Simulation summary

Compound & Symmetry & System & lab value & Functional & Remark & Result \\
\hline
Ag3AuIn4N4I4 & C2 & +1.2% uniaxial strain along [010] & - & PET-OMat-S (machine-learned potential) & - & energy relative to the unstrained cell 0.434 meV/atom; uniaxial stress, positive in tension 0.460 GPa \\
Mg2YCP & P4mm & - & - & r2SCAN+rVV10 & doubtful: the gap is so narrow that the bands may be crossed or inverted & calculated band gap 0.0 eV \\
rhombohedral AlInC$_3$N$_6$ & R3c & - & - & MACE-MPA-0 (machine-learned potential) & - & lowest optical phonon at the zone centre (negative if imaginary) 73.88 cm⁻¹ \\
GaAlO3 & Cm & - & - & DFT (PBE) & - & density 4.658 g/cm³; mean distance to the nearest neighbour 1.843 Å; lattice constant a 12.19 Å; lattice constant b 3.011 Å; lattice constant c 5.793 Å; β of the conventional cell 103.9 ° \\
HfZrSi2 & Pmc21 & - & - & DFT (PBE) & - & density of states within about 0.2 eV of the Fermi level 0.251 states/eV per atom \\
LiInO2 & I41/amd & +2.4% biaxial strain in the (001) plane, other dimensions held & - & DFT (PBE) & - & energy relative to the unstrained cell 10.66 meV/atom; mean in-plane stress, positive in tension 6.208 GPa \\
orthorhombic TaW$_3$S$_8$ & Pmm2 & - & - & PBE+D3(BJ) & - & density 7.747 g/cm³; mean distance to the nearest neighbour 2.415 Å; lattice constant a 3.191 Å; lattice constant b 12.01 Å; lattice constant c 5.534 Å; mean distance from the Ta site to its 6 nearest neighbours 2.441 Å \\
tetragonal ordered In$_{0.8}$Ga$_{0.2}$Bi & I$\bar{4}$m2 & - & - & DFT-LDA & - & energy of formation 0.0 eV per atom \\
rhombohedral Ge$_3$C & R3m & - & - & DFT (PBE) & - & volume 18 Å³ per atom \\
hexagonal CaMnN$_2$ & P6$_3$/mmc & +0.5% biaxial strain parallel to (11$\bar{2}$0) & - & DFT (PBE) & - & strain normal to the (11-20) plane -0.271 % \\
monoclinic BiSbS$_3$ & C2/m & - & - & PBE+D3(BJ) & - & volume 24 Å³ per atom \\
tetragonal PbSiGe$_2$ & P$\bar{4}$m2 & - & - & SevenNet-l3i5 (machine-learned potential) & - & shear modulus (Hill average) 19.77 GPa; Young's modulus (Hill average) 53.81 GPa; elastic constant C11 93.79 GPa; elastic constant C12 46.68 GPa; elastic constant C13 52.95 GPa; elastic constant C33 87.17 GPa \\
cubic RbSnF$_3$ & Pm$\bar{3}$m & - & - & SevenNet-l3i5 (machine-learned potential) & - & longitudinal speed of sound in a polycrystal 4.034 km/s; transverse speed of sound in a polycrystal 2.034 km/s; elastic Debye temperature 245.0 K \\
orthorhombic CaCuOTe & Pmmm & - & - & PBE+D4 & without LO-TO splitting & top optical phonon 383 cm⁻¹ \\
rhombohedral AuTaN$_2$ & R$\bar{3}$m & - & - & r2SCAN meta-GGA & - & volume 13 Å³ per atom \\
PtSn4 & Ccce & +2% biaxial strain in the (001) plane & - & r2SCAN meta-GGA & - & density of states within about 0.2 eV of the Fermi level 0.333 states/eV per atom; energy relative to the unstrained cell 7.241 meV/atom; mean in-plane stress, positive in tension 2.330 GPa \\
trigonal MnFe$_2$Ni$_9$ & P$\bar{3}$m1 & +3% biaxial strain in (0001), no Poisson relaxation & - & SevenNet-l3i5 (machine-learned potential) & - & energy relative to the unstrained cell 26.43 meV/atom; mean in-plane stress, positive in tension 11.97 GPa \\
tetragonal In$_2$GaAl$_3$P$_6$ & P$\bar{4}$m2 & - & - & PET-OMat-S (machine-learned potential) & - & volume 23 Å³ per atom \\
Ti2Cl3Br3 & - & sheet, +1% biaxial strain in its plane & - & HSE06 hybrid DFT & - & net moment 0.2 μB per atom \\
orthorhombic TiHf$_2$NbO$_8$ & Pmmm & +1.2% biaxial strain parallel to (100) & - & SCAN & - & calculated band gap 0.0 eV \\
monoclinic ordered Sn$_{0.4}$Ge$_{0.6}$Te & C2/m & - & - & rSCAN & doubtful: it includes the strain energy of another functional's geometry & energy of formation -0.1 eV per atom \\
scheelite-type ThGeO$_4$ & - & - & - & r2SCAN+D3(BJ) & - & calculated smallest direct gap 4.927 eV \\
hexagonal WAl & P$\bar{6}$m2 & fixed TiAl cell & - & AM05 & - & density of states within about 0.2 eV of the Fermi level 0.630 states/eV per atom; mean Fermi velocity 6.159 10⁵ m/s \\
bcc Fe & Im$\bar{3}$m & - & bulk modulus 166.4 GPa (body-centered cubic, ultrasonic) & r2SCAN+rVV10 & - & bulk modulus 177 GPa \\